Computed values

Ca3SSe2 in No. 187 by r2SCAN+D4 (remark: doubtful: it includes the strain energy of another functional's geometry) -> formation energy from the elements -2.28 eV per atom
ErScAuGa in F-43m by DFT (PBEsol) -> density ρ 9.738 g/cm^3, avg. NN distance r_NN 2.982 Å, a-axis length 6.887 Å, mean bond length between the Er site and its 8 nearest neighbours 2.982 Å
ScCu3S3 (scandium copper sulfide) in No. 148 by DFT-LDA -> computed energy band gap 0.90 eV; vs experiment: ScCu3S3 (trigonal, P-3): band gap 1.86 eV (thermal gap from conductivity)
Pb3HfTi2O9 in Cmmm by DFT (PBEsol) -> m_e* 0.71 m_0
CaVAsO6 in No. 8, biaxially strained by +1% in the (001) plane by DFT (r2SCAN) (remark: doubtful) -> harmonic mean of the directional hole effective masses 7.393 m_0
ScGaN2 in R-3m by DFT (r2SCAN) -> volume per atom 10.4 Å³/atom
NaCl-type zirconium monosulfide by DFT (PBE) -> volume per atom 17.9 Å³/atom; vs experiment: ZrS (P4/nmm): volume 19.88 Å³/atom (diffraction)
Y3Au3Sb4 (yttrium gold antimonide) in No. 220, biaxially strained by -2.4% in the (001) plane by DFT (r2SCAN) -> density ρ 9.444 g/cm^3, avg. NN distance r_NN 2.822 Å, shortest Sb–neighbor distance in the first coordination shell 2.744 Å, longest Sb–neighbour distance in the first coordination sphere 2.784 Å, (001) out-of-plane strain 2.141 %; vs experiment: unstrained Y3Au3Sb4 (I-43d): density 9.35 g/cm³ (directly measured density)
Mn6SSe4Te in No. 156 by DFT (r2SCAN) -> net magnetization 2.49 Bohr magnetons per atom
WS2 (tungsten disulfide) in No. 194, ε_[1-100] = +0.75%, uniaxial by PBE+D3(BJ) (remark: doubtful) -> m_e* 0.52 m_0
beta-lithium aluminide in No. 227, biaxially strained by -2% in the (111) plane by DFT (r2SCAN) -> wavenumber of the lowest-lying optical phonon at the Brillouin zone centre (negative if imaginary) 272.0 cm-1
TiWN2 (titanium tungsten nitride) in No. 187, under 7.5 GPa by MACE-MPA-0 (machine-learned potential) -> volume per atom 9.4 Å³/atom
PbSi5C4Ge2 in No. 146 by DFT-LDA (remark: doubtful: the gap is so narrow that the bands may be inverted) -> harmonic mean of the directional hole effective masses 0.419 m_0
Ni4GeSi3 in No. 146 by DFT (PBE) -> formation energy from the elements -0.32 eV per atom
AuCu3Sn4 intermetallic in No. 10, ε_[100] = -1.5%, uniaxial by DFT-LDA (remark: doubtful: the k-mesh, or the interpolation on it, may be too coarse) -> D(E) averaged from about 0.2 eV below to about 0.2 eV above E_F 0.314 states/eV per atom
InGa2As3 in I-4m2, +2.4% biaxial strain in the (001) plane by GFN1-xTB (tight binding) -> energy difference ΔE with respect to the unstrained lattice 6.039 meV atom⁻¹, average in-plane stress (tensile positive) 1.585 GPa